Measurements on Ag3AsO4 (P-43n) at ambient pressure find a band gap of 1.55 eV (powder, diffuse reflectance). r²SCAN+D4 gives Ag3AsO4 (P-43n) (at 8 GPa) a calculated band gap of 0.0 eV.
SOGGA11-X predicts that Li2Al2SeS3 (Amm2) (P1 order with 50% unlike pairs) has a calculated band gap of 3.6 eV.
B1WC gives CSe2 (P42/mnm) a calculated band gap of 3.4 eV.
HSE03 gives Y5Ti3N8 (R-3m) (C2/m order with 50% unlike pairs) a calculated band gap of 0.0 eV.